Calculated properties

AgI3 (R-3m), at 1.5 GPa | GFN1-xTB (tight binding) | average volume per atom: 36 A^3/atom
PtNiCuAl (Pmmm) | r2SCAN | average volume per atom: 13 A^3/atom
TiSb3P (#6), uniaxial strain ε = +3% along [010] | r2SCAN | average volume per atom: 24 A^3/atom
chromium diarsenide (#34) | r2SCAN | average volume per atom: 18 A^3/atom
AlNi12P3 (#123), 3 GPa | r2SCAN | average volume per atom: 10 A^3/atom
SnMgH6 (#149) | PET-MAD-S 1.6 (machine-learned potential) | average volume per atom: 11 A^3/atom
InCd2AgSe4 (#8) | PBEsol | average volume per atom: 28 A^3/atom
RuNb3 (#223), uniaxial strain ε = -0.5% along [111] | HSE06 | average volume per atom: 17 A^3/atom
HgCd3S4 (#38), (010) in-plane biaxial strain of +1.5% | LDA | average volume per atom: 25 A^3/atom
RbYBiH (R3m) | PET-OMAD-S (machine-learned potential) | average volume per atom: 36 A^3/atom
W2NbTiC3 (#8) | r2SCAN | average volume per atom: 12 A^3/atom
SnCoPtMn (#216) | SOGGA11 | average volume per atom: 16 A^3/atom
Fe5Co2Ni (Cmm2), +1% uniaxial strain along [100] | PET-OMat-S (machine-learned potential) | average volume per atom: 11 A^3/atom
Al2WOF5 (#107) | PBEsol | average volume per atom: 17 A^3/atom
Al2NAs (#51) | rev-vdW-DF2 | average volume per atom: 16 A^3/atom
pseudobrookite TiSc2O5, (001) in-plane biaxial strain of +2.4% | PBEsol | average volume per atom: 13 A^3/atom
AlLaOSe2 (#129) | r2SCAN | average volume per atom: 21 A^3/atom
Li2NaKRb4Te4 (#121) | TPSSh | average volume per atom: 38 A^3/atom
Pt3TeS3Se2 (#156), (0001) in-plane biaxial strain of -3% | r2SCAN+D3(BJ) | average volume per atom: 20 A^3/atom
BiTaLi6O8 (#42) | PET-OMat-S+D3(BJ) (machine-learned potential) | average volume per atom: 10 A^3/atom
V2WTaSe8 (#44), ferromagnetic | rVV10 | average volume per atom: 21 A^3/atom
Ta3HfSi2Ge2 (#6) | PBEsol | average volume per atom: 16 A^3/atom
AlAu3Sr2Ge4 (#115) | SevenNet-0 (machine-learned potential) | average volume per atom: 22 A^3/atom
Sr5N2Se2 (#12), (001) in-plane biaxial strain of +3% | HSE06 | average volume per atom: 28 A^3/atom
SbAs3Te6 (#11), (001) in-plane biaxial strain of +1.2% | PBEsol (remark: doubtful: it relaxed to a cell whose proportions differ from the given one's by over 8%) | average volume per atom: 30 A^3/atom
wadsleyite (magnesium orthosilicate) (#74), (001) in-plane biaxial strain of +3.6% | rigid-ion Morse (force field) | average volume per atom: 10 A^3/atom [measured: unstrained Mg2SiO4 (Imma): volume = 9.61 Å³/atom (diffraction)]
CO2 (P42/mnm) | rVV10 (remark: doubtful: two programs disagree under rVV10) | average volume per atom: 14 A^3/atom [measured: CO2 (Pa-3): volume = 14.82 Å³/atom (150 K, diffraction)]
AgCaAs (#186) | WC | average volume per atom: 21 A^3/atom [measured: AgCaAs (P-62m): volume = 21.32 Å³/atom (diffraction)]
BaSrZrTaO6 (P42/mmc) | r2SCAN+D3(BJ)-ATM | average volume per atom: 14 A^3/atom
chalcopyrite zinc silicon arsenide (#122) | r2SCAN | average volume per atom: 21 A^3/atom
AlZnCu4 (#2) | PBEsol (remark: doubtful: it relaxed to a cell whose proportions differ from the given one's by over 8%) | average volume per atom: 12 A^3/atom
MgFeSe (#164) | rev-vdW-DF2 | average volume per atom: 20 A^3/atom